Simulation summary

r²SCAN+rVV10 predicts that LiMg₂AgAs₂ (lithium magnesium silver arsenide) [I4̄2d] has a G of 35 GPa and a Young's modulus (Y) of 88 GPa.

DFT (r2SCAN) predicts that AgCu₂PS₄ [Pmn2₁] has a G of 28 GPa and a Young's modulus (Y) of 75 GPa.

DFT (r2SCAN) gives Ba15Lu15ScIr4O45 [P1] a G of 62 GPa and a Young's modulus (Y) of 161 GPa.

r²SCAN+rVV10 predicts that CaIr₂B₂ (calcium iridium boride) [Fddd] has a G of 65 GPa and a Young's modulus (Y) of 175 GPa.

r²SCAN+D4 predicts that Bi2Pt3Te4 [P-3m1] has a G of 30 GPa and a Young's modulus (Y) of 76 GPa.

DFT-PBEsol predicts that the Li-Mg-Cu-Al compound LiMgCuAl [F4̄3m] has a G of 51 GPa and a Young's modulus (Y) of 123 GPa.

DFT (r2SCAN) gives K2BiSbTe4 [R-3m] a G of 17 GPa and a Young's modulus (Y) of 42 GPa.

DFT (r2SCAN) predicts that SrCu₂ZnSe₃ (strontium copper zinc selenide) [Pnma] has a G of 15 GPa and a Young's modulus (Y) of 40 GPa.

DFT (r2SCAN) gives R-niobium(V) oxide a G of 55 GPa and a Young's modulus (Y) of 148 GPa. When Nb2O5 (P2/m) is measured, the shear modulus is 58.5 GPa (polycrystal, 295 K, sonic resonance). When Nb2O5 (phase not stated) is measured, the Young's modulus is 150 GPa (ceramic, 293 K, hot pressed, approximate value).

DFT (r2SCAN) predicts that C₅Hf₃OTi₃ [Cm] has a G of 185 GPa and a Young's modulus (Y) of 437 GPa.

DFT (LDA) gives Ti₄AlB₅ (titanium aluminum boride) [Cmcm] a G of 197 GPa and a Young's modulus (Y) of 453 GPa.

DFT (r2SCAN) gives Ti₂SnB₂ (titanium tin boride) [P6̄m2] a G of 134 GPa and a Young's modulus (Y) of 317 GPa.

DFT (r2SCAN) predicts that HfZrC₂ (hafnium zirconium carbide) [Fd3̄m] has a G of 183 GPa and a Young's modulus (Y) of 437 GPa.

r²SCAN+rVV10 gives LiTlZn2S4 [I-42m] a G of 23 GPa and a Young's modulus (Y) of 62 GPa.

DFT (r2SCAN) gives Zr2AlN [P63/mmc] a G of 105 GPa and a Young's modulus (Y) of 255 GPa.

DFT (r2SCAN) predicts that AgGeInS₂Se₂ [C2] has a G of 14 GPa and a Young's modulus (Y) of 36 GPa.